Relaxed structures from a DFT study of Ir on Si's site in HfSiO4 (I41/amd)

They can include metastable forms and reference structures, such as a clean host or a free molecule. Learned potentials proposed many of the starting structures, and made any amorphous part.

A periodic cell (Hf16IrO64Si15, charge +3), relaxed in HSE06 with forces of up to 0.14 eV/Å left:
96
Lattice="6.5812 -6.5812 5.9708 6.5812 6.5812 5.9708 -6.5812 -6.5812 5.9708" pbc="T T T"
O -1.2 -1.577 2.66
O 1.201 -1.578 2.661
O 1.371 1.186 3.282
Si 0 -1.657 3.75
Hf 3.453 1.657 3.756
O 3.266 -2.844 4.147
O 3.303 -0.41 4.163
O 0 -2.883 4.803
O 0 -0.46 4.869
Hf 0 -4.941 5.206
Si 3.283 -1.635 5.229
O -2.073 -4.928 5.646
O 2.074 -4.927 5.645
O 2.07 1.661 5.636
O -4.522 -4.921 5.659
O 4.523 -4.921 5.66
O 4.511 1.674 5.656
O 2.072 -1.645 6.315
O 4.503 -1.625 6.291
Si -3.289 -4.934 6.719
Si 3.289 -4.934 6.719
Hf 6.582 -1.461 6.675
Si 3.286 1.661 6.729
Hf 6.582 4.924 6.723
Hf 0 -1.686 6.76
O 0.001 -6.118 7.125
O 6.584 -6.029 7.075
O 0 -3.721 7.11
O 6.581 -3.621 7.089
O 6.582 0.522 7.116
O 6.581 2.907 7.177
O -3.223 -6.149 7.793
O 3.222 -6.149 7.793
O -3.358 -3.741 7.826
O 3.357 -3.741 7.826
O 3.271 0.448 7.798
O 3.307 2.865 7.807
Hf -3.292 -8.228 8.222
Hf 3.293 -8.227 8.222
Si 0 -4.903 8.192
Hf 3.283 -1.624 8.206
Si 6.582 1.684 8.238
Ir 6.582 -4.781 8.408
O -1.21 -1.659 8.644
O 1.21 -1.659 8.644
O 5.367 -1.586 8.553
O 7.796 -1.586 8.553
O -1.208 -8.187 8.663
O 1.209 -8.187 8.663
O 5.21 -5.394 9.248
O -1.178 -4.89 9.293
O 1.178 -4.889 9.294
O 5.38 1.614 9.316
O 7.783 1.614 9.316
Si 6.581 -1.767 9.592
Si 0 -8.18 9.742
Hf 3.129 -4.924 9.727
Si 0 -1.618 9.72
Hf 3.304 1.652 9.715
Hf 9.86 1.652 9.714
O 6.581 -3.392 10.018
O 3.316 -9.425 10.117
O 3.28 -6.991 10.134
O 3.325 -2.861 10.126
O 9.839 -2.861 10.126
O 3.305 -0.429 10.13
O 9.858 -0.429 10.13
O 0 -9.383 10.814
O 0 -6.935 10.778
O 0 -2.822 10.813
O 6.582 -0.762 10.842
O 0 -0.398 10.788
Hf 0 -11.479 11.098
Si 3.3 -8.217 11.2
Hf 0 -4.869 11.229
Si 3.314 -1.643 11.209
Si 9.85 -1.643 11.209
Hf 6.582 -5.077 11.412
O 2.071 -4.907 11.627
O 4.512 -4.921 11.605
O 2.078 -8.206 12.261
O 4.509 -8.227 12.286
O 4.533 -1.706 12.288
O 8.63 -1.707 12.288
O 2.089 -1.621 12.284
O 11.074 -1.62 12.284
Si 3.297 -4.92 12.699
Hf 6.582 -1.564 12.82
O 6.581 -3.706 13.052
O 6.582 -6.139 13.192
O 3.311 -6.133 13.769
O 3.276 -3.716 13.777
Hf 3.299 -8.206 14.177
Si 6.582 -4.871 14.207
O 5.365 -4.859 15.258
O 7.798 -4.859 15.258

A periodic cell (Hf16IrO64Si15, charge +2, net moment 1 μB), relaxed in HSE06 with forces of up to 0.18 eV/Å left:
96
Lattice="6.5812 -6.5812 5.9708 6.5812 6.5812 5.9708 -6.5812 -6.5812 5.9708" pbc="T T T"
O -1.204 -1.587 2.662
O 1.205 -1.588 2.664
O 1.397 1.272 3.318
Si 0 -1.654 3.746
Hf 3.432 1.646 3.761
O 3.269 -2.85 4.149
O 3.314 -0.421 4.164
O 0 -2.884 4.799
O -0.001 -0.464 4.868
Hf 0 -4.948 5.201
Si 3.284 -1.642 5.23
O -4.501 -4.938 5.647
O -2.064 -4.925 5.643
O 2.065 -4.924 5.64
O 4.502 -4.94 5.647
O 2.077 1.651 5.664
O 4.514 1.669 5.661
O 2.073 -1.649 6.316
O 4.503 -1.632 6.292
Si -3.279 -4.945 6.72
Si 3.279 -4.945 6.719
Hf 6.582 -1.493 6.671
Si 3.293 1.655 6.74
Hf 6.583 4.958 6.736
Hf -0.001 -1.676 6.755
O 6.581 -3.63 7.007
O 0.001 -6.12 7.129
O 6.586 -6.009 7.086
O 0.001 -3.719 7.112
O 6.582 0.513 7.114
O 6.581 2.913 7.176
O -3.19 -6.162 7.784
O 3.186 -6.162 7.783
O -3.343 -3.744 7.819
O 3.342 -3.744 7.818
O 3.285 0.44 7.808
O 3.317 2.864 7.813
Hf -3.296 -8.225 8.221
Hf 3.296 -8.224 8.225
Si 0 -4.903 8.196
Hf 3.286 -1.634 8.209
Si 6.582 1.682 8.231
Ir 6.58 -4.723 8.432
O -1.21 -8.186 8.648
O 1.21 -8.187 8.648
O -1.21 -1.653 8.645
O 1.211 -1.653 8.644
O 5.366 -1.594 8.556
O 7.797 -1.597 8.557
O 5.179 -5.314 9.275
O -1.182 -4.888 9.295
O 1.181 -4.887 9.296
O 5.38 1.61 9.31
O 7.784 1.611 9.311
Si 6.58 -1.755 9.601
Si 0 -8.174 9.724
Hf 3.148 -4.934 9.735
Si 0 -1.617 9.722
Hf 3.3 1.648 9.717
Hf 9.864 1.648 9.713
O 3.314 -9.431 10.12
O 3.268 -7.001 10.135
O 6.577 -3.341 10.092
O 3.311 -2.865 10.124
O 9.854 -2.865 10.125
O 3.309 -0.436 10.131
O 9.853 -0.437 10.13
O 0 -9.381 10.784
O 0 -6.939 10.771
O -0.001 -2.818 10.817
O 6.582 -0.716 10.833
O 0 -0.398 10.793
Hf 0.002 -11.475 11.129
Si 3.298 -8.223 11.201
Hf 0.002 -4.868 11.229
Si 3.311 -1.65 11.207
Si 9.852 -1.65 11.208
Hf 6.584 -5.063 11.37
O 2.07 -4.912 11.633
O 4.508 -4.931 11.632
O 2.079 -8.212 12.262
O 4.509 -8.231 12.286
O 4.537 -1.718 12.275
O 8.626 -1.719 12.276
O 2.091 -1.62 12.285
O 11.072 -1.618 12.287
Si 3.292 -4.926 12.71
Hf 6.581 -1.57 12.808
O 6.582 -3.702 13.047
O 6.583 -6.141 13.176
O 3.299 -6.143 13.777
O 3.269 -3.717 13.783
Hf 3.295 -8.216 14.176
Si 6.582 -4.876 14.195
O 5.366 -4.866 15.252
O 7.798 -4.866 15.251

A periodic cell (Hf16IrO64Si15, charge +1), relaxed in HSE06 with forces of up to 0.15 eV/Å left:
96
Lattice="6.5812 -6.5812 5.9708 6.5812 6.5812 5.9708 -6.5812 -6.5812 5.9708" pbc="T T T"
O -1.202 -1.598 2.644
O 1.203 -1.596 2.645
Si 0 -1.63 3.736
Hf 3.371 1.644 3.762
O 3.287 -2.851 4.145
O 3.304 -0.426 4.154
O 0.001 -2.857 4.795
O 0 -0.431 4.833
Hf -0.001 -4.936 5.224
Si 3.294 -1.643 5.225
O -4.507 -4.937 5.62
O 4.506 -4.936 5.618
O -2.08 -4.936 5.654
O 2.081 -4.937 5.653
O 2.098 1.645 5.693
O 4.525 1.646 5.653
O 2.086 -1.65 6.305
O 4.511 -1.634 6.296
Si -3.306 -4.937 6.714
Si 3.306 -4.937 6.714
Hf 0 -1.663 6.707
Hf 6.583 -1.564 6.685
Si 3.318 1.645 6.745
Hf 6.583 4.858 6.688
O 6.579 -6.191 6.917
O 6.581 -3.677 6.917
O 0.001 -6.146 7.118
O 0.001 -3.728 7.118
O 6.581 0.447 7.144
O 6.582 2.847 7.145
O -3.334 -6.14 7.805
O 3.336 -6.139 7.805
O -3.339 -3.735 7.806
O 3.339 -3.735 7.806
O 3.325 0.429 7.812
O 3.325 2.86 7.812
Hf -3.293 -8.225 8.209
Hf 3.294 -8.225 8.213
Si 0 -4.936 8.188
Ir 6.583 -4.932 8.211
Hf 3.294 -1.648 8.211
Si 6.582 1.646 8.232
O -1.215 -8.193 8.608
O 1.216 -8.193 8.607
O -1.215 -1.68 8.609
O 1.216 -1.68 8.608
O 5.38 -1.692 8.614
O 7.784 -1.692 8.615
O -1.199 -4.935 9.276
O 1.2 -4.936 9.276
O 5.372 1.645 9.301
O 7.791 1.644 9.302
O 5.324 -4.943 9.503
O 7.84 -4.946 9.503
Si 0 -8.2 9.675
Hf 3.211 -4.937 9.736
Si 0.001 -1.672 9.676
Si 6.581 -1.662 9.706
Hf 3.308 1.645 9.713
Hf 9.855 1.645 9.71
O 3.294 -9.433 10.116
O 3.279 -7.007 10.125
O 3.279 -2.866 10.124
O 9.884 -2.865 10.124
O 3.294 -0.44 10.116
O 9.869 -0.441 10.116
O 0 -9.419 10.727
O 0 -0.453 10.728
O 0 -6.992 10.766
O 0 -2.879 10.768
O 6.582 -2.865 10.798
O 6.582 -0.437 10.768
Hf 0.001 -11.517 11.062
Si 3.288 -8.224 11.195
Hf 0.002 -4.935 11.197
Si 3.288 -1.649 11.195
Si 9.875 -1.649 11.196
Hf 6.581 -4.938 11.33
O 2.057 -4.936 11.625
O 4.484 -4.936 11.664
O 2.07 -8.215 12.265
O 4.497 -8.232 12.275
O 2.071 -1.657 12.266
O 11.092 -1.658 12.267
O 4.497 -1.644 12.274
O 8.666 -1.643 12.275
Si 3.265 -4.937 12.716
Hf 6.581 -1.629 12.679
O 6.582 -6.159 13.129
O 6.582 -3.714 13.127
O 3.257 -6.153 13.783
O 3.257 -3.72 13.783
Hf 3.288 -8.229 14.178
Si 6.582 -4.936 14.181
O 5.359 -4.936 15.234
O 7.804 -4.936 15.234

A periodic cell (Hf16IrO64Si15, net moment 1 μB), relaxed in HSE06:
96
Lattice="6.5812 -6.5812 5.9708 6.5812 6.5812 5.9708 -6.5812 -6.5812 5.9708" pbc="T T T"
O -1.202 -1.586 2.644
O 1.203 -1.585 2.644
Si 0 -1.622 3.733
Hf 3.318 1.644 3.778
O 3.283 -2.848 4.143
O 3.302 -0.427 4.158
O 0 -2.862 4.783
O 0 -0.454 4.86
Hf 0.001 -4.937 5.225
Si 3.293 -1.644 5.224
O -4.485 -4.936 5.594
O 4.485 -4.936 5.593
O -2.076 -4.936 5.665
O 2.076 -4.936 5.666
O 2.106 1.646 5.742
O 4.526 1.645 5.655
O 2.089 -1.654 6.306
O 4.51 -1.635 6.291
Si -3.315 -4.937 6.717
Si 3.315 -4.937 6.717
Hf 0.001 -1.667 6.703
Hf 6.581 -1.616 6.671
Hf 6.581 4.913 6.673
O 6.579 -6.164 6.834
O 6.579 -3.701 6.831
Si 3.336 1.645 6.762
O 0 -6.143 7.117
O 0 -3.731 7.117
O 6.582 0.437 7.145
O 6.582 2.858 7.147
O -3.347 -6.14 7.806
O 3.348 -6.14 7.806
O -3.35 -3.735 7.807
O 3.351 -3.734 7.807
O 3.348 0.425 7.824
O 3.349 2.865 7.824
Hf -3.3 -8.217 8.211
Hf 3.301 -8.217 8.209
Si 0.001 -4.937 8.197
Ir 6.583 -4.928 8.21
Hf 3.301 -1.656 8.21
Si 6.582 1.647 8.223
O -1.219 -8.169 8.596
O 1.22 -8.169 8.596
O -1.219 -1.702 8.597
O 1.22 -1.703 8.597
O 5.379 -1.703 8.613
O 7.784 -1.703 8.613
O -1.21 -4.936 9.274
O 1.211 -4.936 9.274
O 5.376 1.644 9.304
O 7.788 1.644 9.303
O 5.351 -4.949 9.588
O 7.814 -4.949 9.588
Si 0 -8.181 9.658
Hf 3.265 -4.937 9.747
Si 0 -1.69 9.659
Si 6.582 -1.67 9.702
Hf 3.311 1.645 9.718
Hf 9.852 1.644 9.72
O 3.298 -9.429 10.114
O 3.28 -7.008 10.129
O 3.282 -2.865 10.128
O 9.882 -2.865 10.128
O 3.298 -0.444 10.115
O 9.865 -0.443 10.114
O 0.001 -9.412 10.678
O 0.001 -0.46 10.68
O 0 -6.991 10.766
O 0.001 -2.88 10.767
O 6.581 -2.843 10.823
O 6.581 -0.432 10.755
Hf -0.001 -11.517 11.068
Si 3.289 -8.225 11.196
Hf 0 -4.934 11.195
Si 3.289 -1.648 11.196
Si 9.875 -1.649 11.195
Hf 6.582 -4.939 11.323
O 2.056 -4.936 11.624
O 4.476 -4.935 11.711
O 2.072 -8.217 12.263
O 4.493 -8.235 12.277
O 2.072 -1.656 12.263
O 11.091 -1.657 12.262
O 4.494 -1.64 12.276
O 8.669 -1.64 12.276
Si 3.246 -4.936 12.732
Hf 6.582 -1.626 12.672
O 6.582 -6.168 13.14
O 6.582 -3.704 13.14
O 3.234 -6.156 13.794
O 3.233 -3.717 13.795
Hf 3.281 -8.237 14.183
Si 6.582 -4.936 14.181
O 5.35 -4.936 15.221
O 7.813 -4.936 15.222

A periodic cell (Hf16IrO64Si15, charge -1), relaxed in HSE06:
96
Lattice="6.5812 -6.5812 5.9708 6.5812 6.5812 5.9708 -6.5812 -6.5812 5.9708" pbc="T T T"
O -1.205 -1.58 2.647
O 1.205 -1.579 2.646
Si 0 -1.613 3.731
Hf 3.274 1.641 3.792
O 3.28 -2.848 4.143
O 3.307 -0.431 4.161
O 0 -2.867 4.775
O 0 -0.478 4.888
Hf 0 -4.939 5.226
Si 3.293 -1.646 5.225
O -4.473 -4.936 5.577
O 4.469 -4.935 5.573
O -2.076 -4.937 5.674
O 2.075 -4.938 5.675
O 4.529 1.646 5.657
O 2.112 1.652 5.784
O 2.092 -1.659 6.308
O 4.509 -1.635 6.289
Si -3.326 -4.938 6.723
Si 3.326 -4.938 6.721
Hf 0.001 -1.672 6.702
Hf 6.58 -1.645 6.651
Hf 6.58 4.975 6.668
O 6.568 -6.14 6.787
O 6.569 -3.693 6.755
Si 3.354 1.647 6.776
O 0 -6.142 7.113
O 0 -3.735 7.114
O 6.582 0.439 7.145
O 6.582 2.872 7.151
O -3.347 -6.143 7.807
O 3.35 -6.143 7.805
O -3.355 -3.734 7.809
O 3.358 -3.734 7.808
O 3.368 0.421 7.832
O 3.37 2.868 7.836
Hf -3.305 -8.212 8.211
Hf 3.306 -8.212 8.209
Si 0.002 -4.939 8.204
Ir 6.594 -4.875 8.212
Hf 3.306 -1.661 8.21
Si 6.581 1.654 8.217
O -1.223 -8.147 8.582
O 1.224 -8.146 8.582
O -1.223 -1.719 8.591
O 1.223 -1.72 8.591
O 5.377 -1.701 8.61
O 7.786 -1.703 8.609
O -1.215 -4.936 9.272
O 1.219 -4.936 9.272
O 5.378 1.644 9.307
O 7.785 1.644 9.307
Si 0.001 -8.16 9.64
O 5.363 -5.002 9.647
Si 0 -1.703 9.65
O 7.808 -5.002 9.653
Si 6.581 -1.682 9.695
Hf 3.312 1.644 9.722
Hf 9.85 1.644 9.723
Hf 3.316 -4.941 9.758
O 3.3 -9.429 10.115
O 3.276 -7.013 10.131
O 3.287 -2.865 10.129
O 9.877 -2.866 10.129
O 3.298 -0.447 10.115
O 9.864 -0.447 10.114
O 0.002 -9.403 10.628
O 0.002 -0.463 10.647
O 6.581 -0.436 10.747
O 0.001 -6.984 10.761
O 0.001 -2.878 10.768
O 6.581 -2.838 10.831
Hf -0.003 -11.516 11.07
Si 3.288 -8.227 11.196
Hf 0.002 -4.926 11.195
Si 3.288 -1.65 11.195
Si 9.874 -1.65 11.195
Hf 6.582 -4.951 11.32
O 2.055 -4.936 11.626
O 4.471 -4.93 11.751
O 2.073 -8.218 12.26
O 4.489 -8.24 12.279
O 2.073 -1.654 12.262
O 11.089 -1.656 12.261
O 4.492 -1.641 12.274
O 8.671 -1.641 12.274
Si 3.23 -4.935 12.745
Hf 6.582 -1.628 12.665
O 6.581 -3.696 13.149
O 6.582 -6.178 13.153
O 3.215 -6.159 13.802
O 3.213 -3.714 13.805
Hf 3.276 -8.242 14.182
Si 6.582 -4.935 14.181
O 5.341 -4.937 15.21
O 7.822 -4.937 15.211

A periodic cell (Hf16IrO64Si15, charge -2, net moment 1 μB), relaxed in HSE06 with forces of up to 0.14 eV/Å left:
96
Lattice="6.5812 -6.5812 5.9708 6.5812 6.5812 5.9708 -6.5812 -6.5812 5.9708" pbc="T T T"
O -1.182 -1.709 2.646
O 1.253 -1.691 2.66
Si 0.034 -1.655 3.718
Hf 3.143 1.623 3.714
O 3.302 -2.873 4.148
O 3.306 -0.449 4.13
O 0.028 -2.875 4.799
O -0.007 -0.468 4.824
Hf 0.021 -4.943 5.237
Si 3.305 -1.651 5.215
O -4.45 -4.925 5.595
O 4.511 -4.901 5.566
O 4.511 1.628 5.64
O 2.113 -5.013 5.713
O -2.052 -4.934 5.655
O 2.087 1.651 5.664
O 2.088 -1.64 6.276
O 4.505 -1.648 6.299
Hf 6.628 4.881 6.629
Si -3.286 -4.953 6.711
Si 3.384 -4.894 6.719
Hf 6.583 -1.799 6.709
Hf 0.007 -1.642 6.695
Si 3.31 1.642 6.713
O 6.705 -6.329 6.878
O 6.513 -3.754 6.994
O -0.008 -6.151 7.128
O 0.008 -3.735 7.125
O 6.589 0.383 7.143
O 6.607 2.803 7.129
O -3.298 -6.177 7.771
O 3.75 -6.073 7.816
O -3.324 -3.749 7.794
O 3.261 -3.691 7.779
O 3.304 0.433 7.794
O 3.312 2.865 7.786
Hf -3.275 -8.251 8.2
Hf 3.35 -8.241 8.205
Si -0.007 -4.941 8.219
Hf 3.3 -1.646 8.21
Si 6.597 1.595 8.21
Ir 5.936 -5.403 8.407
O -1.194 -8.223 8.602
O 1.25 -8.193 8.607
O -1.224 -1.722 8.596
O 1.214 -1.679 8.558
O 7.801 -1.682 8.607
O 5.367 -1.652 8.673
O -1.236 -4.951 9.275
O 1.233 -4.981 9.259
O 5.379 1.64 9.286
O 7.803 1.633 9.311
O 7.698 -5.009 9.361
Si 0.013 -1.707 9.642
Si 0.024 -8.227 9.675
Si 6.615 -1.666 9.712
Hf 3.301 1.644 9.693
Hf 9.897 1.62 9.709
Hf 3.372 -4.887 9.792
O 5.22 -4.135 9.751
O 3.317 -9.44 10.101
O 3.298 -7.029 10.083
O 9.837 -2.876 10.127
O 3.106 -2.816 10.117
O 9.908 -0.457 10.12
O 3.313 -0.416 10.126
O 0.035 -9.461 10.697
O 0.036 -2.913 10.732
O 0.032 -0.48 10.659
O 0.004 -7.033 10.76
O 6.586 -0.409 10.756
O 6.863 -2.759 10.888
Hf 6.566 -4.884 11.15
Hf 0.038 -11.545 11.24
Si 3.297 -8.226 11.179
Hf -0.014 -4.993 11.188
Si 9.899 -1.66 11.196
Si 3.299 -1.637 11.189
O 2.069 -4.951 11.626
O 4.483 -5.143 11.728
O 2.087 -8.245 12.25
O 4.545 -1.693 12.223
O 11.125 -1.722 12.244
O 4.499 -8.241 12.263
O 2.128 -1.665 12.295
O 8.741 -1.52 12.331
Si 3.25 -5.001 12.732
Hf 6.63 -1.637 12.684
O 6.61 -6.176 13.118
O 6.58 -3.717 13.12
O 3.201 -6.193 13.819
O 3.292 -3.757 13.773
Hf 3.281 -8.262 14.178
Si 6.593 -4.954 14.174
O 5.36 -4.97 15.218
O 7.824 -4.933 15.23

A periodic cell (Hf16IrO64Si15, charge -3), relaxed in HSE06 with forces of up to 0.16 eV/Å left:
96
Lattice="6.5812 -6.5812 5.9708 6.5812 6.5812 5.9708 -6.5812 -6.5812 5.9708" pbc="T T T"
O -1.2 -1.584 2.641
O 1.222 -1.601 2.645
Hf 3.425 1.645 3.55
Si 0.006 -1.61 3.721
O 3.276 -2.845 4.148
O 3.337 -0.429 4.11
O -0.014 -2.855 4.774
O 0.005 -0.458 4.855
Hf -0.114 -4.937 5.238
Si 3.297 -1.618 5.204
O -4.52 -4.933 5.455
O -2.186 -4.936 5.641
O 4.444 -4.937 5.584
O 4.365 1.646 5.592
O 2.036 -4.937 5.652
O 1.788 1.677 6.245
O 2.087 -1.602 6.282
O 4.508 -1.632 6.276
Si 3.281 -4.935 6.704
Hf 6.578 -1.723 6.672
Hf -0.007 -1.638 6.696
Hf 6.58 5.016 6.672
Si -3.572 -4.935 6.797
Si 3.25 1.652 6.786
O 6.602 -6.151 6.878
O 6.594 -3.715 6.878
O 0.016 -6.147 7.113
O 0.014 -3.725 7.113
O 6.533 0.428 7.139
O 6.534 2.867 7.141
O -3.019 -6.208 7.718
O -3.017 -3.663 7.718
O 3.328 -6.16 7.758
O 3.325 -3.708 7.755
O 3.427 0.416 7.839
O 3.446 2.88 7.846
Hf -3.274 -8.213 8.198
Hf 3.314 -8.224 8.202
Si 0.096 -4.936 8.197
Ir 7.458 -4.933 8.173
Hf 3.312 -1.644 8.201
Si 6.56 1.646 8.207
O -1.208 -8.163 8.597
O 1.224 -8.198 8.585
O -1.211 -1.704 8.6
O 1.223 -1.676 8.584
O 5.379 -1.702 8.615
O 7.8 -1.687 8.612
O -1.082 -4.937 9.31
O 1.302 -4.934 9.251
O 5.377 1.642 9.318
O 7.773 1.646 9.281
O 5.392 -4.931 9.472
Si 0.009 -8.181 9.656
Hf 3.471 -4.934 9.699
Si 0.009 -1.689 9.657
Si 6.588 -1.68 9.69
Hf 3.303 1.647 9.721
Hf 9.833 1.644 9.723
O 8.078 -4.975 9.927
O 3.3 -9.409 10.104
O 3.272 -7.007 10.107
O 3.272 -2.863 10.107
O 9.902 -2.867 10.084
O 3.295 -0.459 10.102
O 9.855 -0.449 10.118
O -0.022 -9.412 10.669
O -0.015 -0.457 10.67
O 6.57 -0.437 10.747
O 0.021 -6.997 10.762
O 0.02 -2.873 10.762
O 6.6 -2.836 10.821
Hf -0.037 -11.515 11.144
Si 3.294 -8.21 11.183
Hf -0.011 -4.935 11.211
Si 3.294 -1.659 11.182
Si 9.876 -1.674 11.176
Hf 6.498 -4.936 11.263
O 1.994 -4.934 11.667
O 4.413 -4.941 11.694
O 4.506 -8.171 12.248
O 4.508 -1.697 12.243
O 11.091 -1.657 12.243
O 2.086 -8.238 12.261
O 8.671 -1.683 12.259
O 2.087 -1.633 12.262
Si 3.198 -4.936 12.731
Hf 6.576 -1.653 12.666
O 6.382 -6.195 13.158
O 6.363 -3.674 13.159
O 3.222 -6.155 13.796
O 3.226 -3.716 13.795
Hf 3.304 -8.24 14.169
Si 6.53 -4.933 14.159
O 7.789 -4.928 15.16
O 5.322 -4.94 15.255

A periodic cell (Hf16IrO64Si15, charge -4, net moment 1 μB), relaxed in HSE06 with forces of up to 0.27 eV/Å left:
96
Lattice="6.5812 -6.5812 5.9708 6.5812 6.5812 5.9708 -6.5812 -6.5812 5.9708" pbc="T T T"
O 2.338 0.714 2.129
O 1.176 -1.652 2.664
O -1.266 -1.631 2.7
Si -0.027 -1.594 3.741
Hf 3.089 1.737 3.812
O 3.275 -2.807 4.194
O 3.324 -0.369 4.17
O 0.008 -2.816 4.82
O -0.051 -0.429 4.878
Hf -0.05 -4.885 5.244
Si 3.291 -1.591 5.235
O 4.473 -4.866 5.643
O -2.089 -4.675 5.591
O -4.433 -5.023 5.662
O 2.064 -4.879 5.661
O 2.038 1.69 5.714
O 4.472 1.698 5.701
O 2.07 -1.57 6.308
O 4.487 -1.603 6.332
Si 3.286 -4.891 6.734
Hf 6.572 -1.741 6.735
Hf -0.012 -1.6 6.729
Hf 6.55 5.012 6.688
Si -3.236 -5.106 6.823
Si 3.265 1.687 6.773
O 6.41 -6.225 6.987
O -2.39 -6.492 7.113
O 0.147 -6.084 7.136
O 6.696 -3.669 7.075
O 6.551 2.873 7.147
O -0.018 -3.677 7.17
O 6.556 0.434 7.164
O 3.301 -6.105 7.811
O -3.169 -3.743 7.814
O 3.273 -3.672 7.792
O 3.271 0.462 7.834
O 3.254 2.906 7.835
Hf 3.253 -8.181 8.228
Hf -3.323 -8.003 8.153
Si -0.006 -4.906 8.245
Hf 3.286 -1.616 8.229
Si 6.56 1.66 8.216
O -1.239 -8.222 8.638
O 1.189 -8.156 8.65
O -1.238 -1.639 8.626
O 1.199 -1.631 8.614
Ir 7.177 -5.191 8.73
O 5.356 -1.685 8.664
O 7.794 -1.584 8.67
O -1.234 -4.954 9.308
O 1.206 -4.895 9.321
O 5.338 1.684 9.281
O 7.753 1.66 9.323
O 5.331 -4.804 9.475
Si -0.03 -8.198 9.713
Hf 3.371 -4.891 9.745
Si -0.015 -1.643 9.689
Si 6.574 -1.631 9.732
Hf 9.862 1.724 9.728
Hf 3.278 1.687 9.792
O 3.217 -9.375 10.122
O 3.264 -6.972 10.149
O 3.153 -2.827 10.083
O 9.819 -2.787 10.145
O 3.386 -0.432 10.154
O 9.86 -0.375 10.155
O -0.006 -0.422 10.714
O -0.019 -9.416 10.761
O -0.026 -6.994 10.792
O -0.031 -2.849 10.768
O 6.481 -0.387 10.788
O 6.653 -2.772 10.867
Si 3.272 -8.188 11.215
Hf -0.041 -4.931 11.209
Hf 6.498 -4.852 11.231
Si 3.311 -1.67 11.208
Si 9.822 -1.579 11.225
Hf 0.022 -11.506 11.379
O 2.017 -4.898 11.666
O 4.426 -4.918 11.721
O 4.516 -2.076 12.187
O 2.079 -8.196 12.305
O 4.49 -8.184 12.279
O 2.079 -1.575 12.262
O 8.616 -1.571 12.303
O 11.036 -1.65 12.289
Hf 6.485 -1.584 12.715
Si 3.205 -4.883 12.766
O 6.568 -6.126 13.181
O 6.616 -3.661 13.195
O 3.233 -6.127 13.81
O 3.18 -3.672 13.84
Hf 3.273 -8.248 14.188
Si 6.576 -4.895 14.246
O 5.329 -4.895 15.269
O 7.798 -4.913 15.311

A periodic cell (Hf16IrO64Si15, charge -5), relaxed in HSE06:
96
Lattice="6.5812 -6.5812 5.9708 6.5812 6.5812 5.9708 -6.5812 -6.5812 5.9708" pbc="T T T"
O 1.156 -1.686 2.635
O -1.265 -1.724 2.672
Si -0.044 -1.694 3.721
Hf 3.164 1.59 3.734
O 3.212 -2.912 4.135
O 3.259 -0.502 4.14
O -0.056 -2.909 4.789
O -0.038 -0.511 4.815
Hf 0.041 -5.04 5.167
Si 3.208 -1.718 5.21
O 1.949 -5.159 5.464
O 4.453 -4.931 5.533
O -4.487 -5.037 5.551
O -2.114 -4.947 5.631
O 4.463 1.591 5.634
O 2.052 1.61 5.687
O 2.02 -1.686 6.291
O 4.427 -1.708 6.269
Hf 6.469 -1.877 6.638
Si -3.33 -4.986 6.695
Hf -0.073 -1.714 6.683
Si 3.267 1.628 6.727
Hf 6.532 4.933 6.67
O 6.444 -6.281 6.931
O -0.004 -3.794 7.102
O 6.532 0.356 7.071
O 6.473 2.798 7.06
O -0.054 -6.227 7.151
Si 4.415 -4.801 7.154
Ir 6.587 -4.419 7.665
O -3.323 -6.215 7.755
O 3.635 -6.124 7.844
O -3.328 -3.779 7.775
O 3.261 0.402 7.784
O 3.264 2.851 7.79
O 3.394 -3.719 7.856
Si 6.495 1.583 8.13
Hf -3.345 -8.296 8.213
Hf 3.277 -8.171 8.187
Si -0.012 -4.995 8.188
Hf 3.299 -1.685 8.23
O 7.316 -2.713 8.314
O -1.267 -1.797 8.546
O -1.261 -8.304 8.598
O 1.19 -8.259 8.583
O 1.18 -1.753 8.579
O 5.327 -1.508 8.631
O 5.291 1.582 9.217
O 7.694 1.749 9.173
O -1.237 -4.987 9.255
O 1.198 -5.007 9.261
O 8.088 -0.865 9.263
O 7.827 -5.085 9.38
Si -0.032 -8.287 9.641
O 5.24 -4.954 9.556
Si -0.058 -1.772 9.618
Si 6.692 -1.663 9.602
Hf 3.263 1.621 9.694
Hf 3.311 -4.968 9.805
Hf 9.715 1.509 9.833
O 3.204 -9.467 10.12
O 3.175 -7.061 10.133
O 3.219 -2.875 10.15
O 9.78 -2.892 10.14
O 3.228 -0.466 10.118
O 10.29 -0.493 10.167
O -0.018 -9.506 10.71
O -0.055 -7.08 10.706
O -0.047 -2.956 10.718
O -0.009 -0.554 10.653
O 6.63 -2.841 10.784
O 6.298 -0.509 10.825
Hf -0.024 -11.645 11.115
Hf 6.54 -4.962 11.073
Si 3.208 -8.268 11.209
Hf -0.05 -5.021 11.16
Si 3.239 -1.664 11.203
Si 9.882 -1.651 11.19
O 2.011 -4.99 11.654
O 4.438 -4.977 11.752
O 4.441 -8.261 12.23
O 2.001 -8.245 12.295
O 11.05 -1.802 12.3
O 2.021 -1.677 12.259
O 4.424 -1.723 12.295
O 8.661 -1.549 12.254
Hf 6.531 -1.68 12.598
Si 3.205 -4.984 12.764
O 6.543 -6.225 13.095
O 6.561 -3.754 13.068
O 3.232 -6.208 13.803
O 3.17 -3.739 13.774
Si 6.523 -4.98 14.126
Hf 3.102 -8.269 14.256
O 7.776 -4.982 15.173
O 5.316 -4.948 15.187
